DFT results

## MgPbSSe (P6̄m2), substitutional antimony on the sulfur site (next to 6 Mg), 1 out of 8
M08-SO results
remark: doubtful
calculated max. energy gap near E_F: 2.434 eV

## Ga₆AlAs₄Sb₃ (P1), substitutional tin on the arsenic site (site 2 of 4), 1 out of 8
HSE06 results
calculated max. energy gap near E_F: 0.647 eV
calculated HOMO-LUMO gap: 0.000 eV

## zinc-blende AlP (F-43m), Sb substituting for P, 1 in 27
HSE06 results
calculated max. energy gap near E_F: 2.072 eV
calculated HOMO-LUMO gap: 2.072 eV
expt.: undoped AlP (zincblende, F-43m): band gap 2.45 eV (298 K, indirect)

## TaVO5 (Pnma), Ge substituting for O (site 3 of 4), 1 in 20
HSE06 results
calculated max. energy gap near E_F: 1.486 eV
calculated HOMO-LUMO gap: 1.486 eV
total spin moment m_s of the cell: 2 Bohr magnetons

## YBiV2O8 (I-4m2), H substituting for O (site 2 of 2), 4.17% H
r²SCAN results
remark: doubtful
calculated max. energy gap near E_F: 2.081 eV
expt.: undoped Bi0.5Y0.5VO4 (alloy, I41/amd): band gap 2.7 eV (diffuse reflectance onset)

## Ag₂CdP₂S₆, neutral phosphorus on the silver site in a sheet, cell size N_atoms = 33
HSE06 results
calculated max. energy gap near E_F: 2.008 eV
calculated HOMO-LUMO gap: 2.008 eV

## CdHg2ZnS4 (R3m), neutral S vacancy (next to 3 Cd and 1 Hg), 32-atom cell
r²SCAN results
calculated max. energy gap near E_F: 1.029 eV
calculated HOMO-LUMO gap: 1.029 eV

## K4H3F (I4/mmm), neutral H vacancy (site 2 of 2), 32-atom cell
HSE06 results
calculated max. energy gap near E_F: 2.707 eV
calculated HOMO-LUMO gap: 1.026 eV
total spin moment m_s of the cell: 1 Bohr magnetons
largest on-site spin moment: 0.015 Bohr magnetons

## KCrC₄H₄O₁₀ (C2/m), neutral fluorine interstitial defect, cell size N_atoms = 40
HSE06 results
calculated max. energy gap near E_F: 2.222 eV
calculated HOMO-LUMO gap: 2.222 eV
total spin moment m_s of the cell: 5 Bohr magnetons
largest on-site spin moment: 2.590 Bohr magnetons

## SrO₂ (Cmcm), substitutional potassium on the strontium site, 1 out of 12
HISS results
calculated max. energy gap near E_F: 4.081 eV
calculated HOMO-LUMO gap: 1.066 eV
total spin moment m_s of the cell: 1 Bohr magnetons
largest on-site spin moment: 0.362 Bohr magnetons

## YCuW2O8 (P2/c)
HSE06 results
calculated max. energy gap near E_F: 2.116 eV
calculated HOMO-LUMO gap: 2.116 eV

## SrBi₂Al₂O₇ (R32)
M05-2X results
calculated max. energy gap near E_F: 7.626 eV
calculated HOMO-LUMO gap: 7.626 eV

## chalcopyrite CdSnP2 (I-42d), Re substituting for Cd, 1 in 10
HSE06 results
calculated max. energy gap near E_F: 0.736 eV
calculated HOMO-LUMO gap: 0.000 eV
largest on-site spin moment: 0.249 Bohr magnetons
expt.: undoped CdSnP2 (I-42d): band gap 1.17 eV

## In₄GaAl₃N₈ (Pm), substitutional cadmium on the indium site (site 2 of 4), 1 out of 8
HSE06 results
calculated max. energy gap near E_F: 1.888 eV
calculated HOMO-LUMO gap: 0.000 eV

## Li₂MgGeS₄ (I4̄), substitutional aluminum on the germanium site, 1 out of 5
r2SCAN+D3(BJ)-ATM results
calculated max. energy gap near E_F: 3.357 eV
calculated HOMO-LUMO gap: 0.000 eV

## spinel CdIn₂O₄ (Fd3̄m)
vdW-DF3-opt2 results
calculated max. energy gap near E_F: 0.965 eV
calculated HOMO-LUMO gap: 0.965 eV